Computed values

At the RPBE level, HfPtSe4 in No. 10 (remark: doubtful: the gap is so narrow that the bands may be crossed or inverted) shows a calculated band gap of 0.1 eV.
According to GGA-PBEsol, FeSi-type ruthenium monosilicide in No. 198 has a calculated band gap of 0.2 eV. When it is measured, the band gap is 0.26 eV (electrical transport).
At the r²SCAN+rVV10 level, SrPbZr2O6 in No. 123 shows a calculated band gap of 3.6 eV.
According to GGA-PBEsol, Nb2MoSi6 in No. 21 has a calculated band gap of 0.0 eV.
At the GW (G0W0 from PBE) level, bismuth telluride chloride in No. 186 (+0.75% strain applied along the [0001] axis) shows a calculated band gap of 1.9 eV. Measurements on unstrained BiTeCl (polar hexagonal layered, P63mc) find a band gap of 0.7 eV (optical spectroscopy).
At the GGA-PBE level, MnFeCo2 in No. 10 ([100] axis strained by +3%, remaining dimensions unchanged) shows a calculated band gap of 0.0 eV.
At the optB88-vdW level, BaSr2Ti3O9 in No. 123 (biaxially strained by +1.6% in the (001) plane) shows a calculated band gap of 1.7 eV.
According to PBEsol+U, LiCoF4 in No. 14 (-3% strain applied along the [100] axis) (remark: not the ground state) has a calculated band gap of 2.1 eV.
At the PBE+D3+SOC level, AgCu5I6 in Pm (-0.75% uniaxial strain along [010]) shows a calculated band gap of 1.1 eV.
According to GGA-PBEsol, HfTa2Ge6 in No. 21 (biaxially strained by -2% in the (100) plane) has a calculated band gap of 0.0 eV.
At the GGA-PBE level, BaMgTi2O6 in No. 25 shows a calculated band gap of 2.6 eV.
According to SCAN, Fe2Pt3Ni3 in No. 25 (+2.4% biaxial (001) strain at constant perpendicular cell length) has a calculated band gap of 0.0 eV.